Calculations on trigonal LaLuGe2Cl14 (space group P3) with HSEsol yield a net moment of 0.0 μB/atom.

With HSE06, we obtain for Rb2TlLuF6 (space group P21) a volume of 21 Å³/atom.

Calculations on monoclinic Li2Ni5O7 (lithium nickel oxide) (space group C2/m) with r2SCAN yield a density of 5.84 g/cm³, an energy above competing phases of 32 meV/atom, a cohesive energy of 4.67 eV/atom and a states at Fermi level of 0.30 per eV per atom.

With r2SCAN, we obtain for monoclinic Li2HgCr2O8 (lithium mercury chromium oxide) (space group C2/m) a net moment of 0.0 μB/atom.

Calculations on monoclinic CuNiTe2O8 (space group P2_1/c) with HSE06 yield a calculated least direct gap of 2.67 eV and a density of 6.33 g/cm³.

Calculations on tetragonal MoPt2Zn intermetallic (space group P4/mmm) (no spin) with r2SCAN yield an energy of formation of -0.4 eV/atom.

Calculations on tetragonal YFeNi intermetallic (space group P4/nmm) with PBE yield a largest atomic moment of 2.41 μB, a magnetisation of 0.52 T, a size of the spin polarisation at Fermi level of 61 % and a lead of parallel spins over the best other order of 7 meV per magnetic atom.

Calculations on orthorhombic BaIrCd2 intermetallic (space group Cmcm) with r2SCAN yield a density of 8.87 g/cm³, a cohesive energy of 3.06 eV/atom and a states at Fermi level of 0.57 per eV per atom.

Calculations on tetragonal Cs2AgCuF6 (cesium silver copper fluoride) (space group P4_2/mnm) with r2SCAN yield a density of 5.51 g/cm³ and a cohesive energy of 3.57 eV/atom.

With LDA, we obtain for LiErRh2 (space group Fm-3m) (compare: mixture) (remark: 4f levels left out) a volume in LDA of 14.83 Å³ per atom and a formation energy in LDA of -0.541 eV per atom.

With derived from G0W0 with the Bethe-Salpeter equation (from r2SCAN), we obtain for tetragonal CsNaH2Se2 (space group I4/m) a calculated mismatch between the optical gap and 3.1 eV of 1.37 eV.

With HSE06, we obtain for Tl2Ag2SnTe4 (space group Fmm2) a net moment of 0.0 μB/atom.

With r2SCAN, we obtain for ZnAl3ZrN5 (space group R3m) an energy of formation of -1.4 eV/atom.

Calculations on trigonal KTaCl6 (potassium tantalum chloride) (space group P312) with r2SCAN+rVV10 yield a net moment of 0.0 μB/atom.

Calculations on orthorhombic K4ZnBi2 intermetallic (space group C222_1) with r2SCAN+rVV10 yield an energy of formation of -0.5 eV/atom.

Calculations on NaZnP (space group P63/mmc) with HSEsol yield an energy of formation of -0.5 eV/atom.

Calculations on triclinic Na5LiSi2O7 (space group P1) with HSE06 yield a calculated band gap of 5.4 eV.

Calculations on monoclinic La2AlRhO6 (lanthanum aluminum rhodium oxide) (space group P2_1/c) with r2SCAN+rVV10 yield a net moment of 0.0 μB/atom.

With PBE, we obtain for tetragonal VCr2Os2 intermetallic (space group I4/mmm) an energy of formation of 0.0 eV/atom.

With r2SCAN, we obtain for tetragonal Li2Gd3Mg13Ru2 intermetallic (space group P4/mmm) (remark: the magnetic order is undecided) a net moment of 1.1 μB/atom.

With r2SCAN, we obtain for Ca2Nb2O7 (space group Cmc21) a calculated band gap of 3.5 eV. Experiment gives Ca2Nb2O7 (phase not stated) a band gap of 4.3 eV (powder).

With r2SCAN, we obtain for cubic CrWF6 (chromium tungsten fluoride) (space group Fm-3m) a calculated band gap of 0.6 eV.

With r2SCAN+D4, we obtain for CuSi2O5 (space group Imm2) a net moment of 0.0 μB/atom.

With r2SCAN+D4, we obtain for triclinic C10S4Cl4 (space group P-1) an energy of formation of 0.1 eV/atom.

With r2SCAN+rVV10, we obtain for CsAuHg (space group Imm2) a volume of 31 Å³/atom.

With r2SCAN+rVV10, we obtain for monoclinic YIn3Cl6 (yttrium indium chloride) (space group P2_1/c) a calculated least direct gap of 3.17 eV.

Calculations on orthorhombic YNbO4 (yttrium niobium oxide) (space group Cmcm) with r2SCAN+U yield a density of 4.19 g/cm³ and an energy above competing phases of 183 meV/atom. In experiments on YNbO4 (C2/c), the density is 5.52 g/cm³.

Calculations on triclinic LiFeO(AsO4) (space group P-1) with r2SCAN+U yield an energy of formation of -1.6 eV/atom.

Calculations on triclinic WMoCl6 (tungsten molybdenum chloride) (space group P1) with r2SCAN+rVV10 yield a calculated least direct gap of 1.75 eV.

With r2SCAN, we obtain for triclinic GdYF6 (gadolinium yttrium fluoride) (space group P-1) an energy of formation of -4.4 eV/atom.

With HSE06, we obtain for tetragonal MgF2 (magnesium fluoride) (space group I4/mmm) a calculated least direct gap of 8.73 eV, a density of 1.82 g/cm³ and an energy above competing phases of 110 meV/atom. As measured, MgF2 (P42/mnm) has a band gap of 12.4 eV (reflectance). As measured, MgF2 (sellaite, rutile type, P42/mnm) has a density of 3.177 g/cm³ (291 K, X-ray diffraction).

Calculations on LuMgRh4Sn2 (space group R-3m) with r2SCAN yield an energy of formation of -0.8 eV/atom.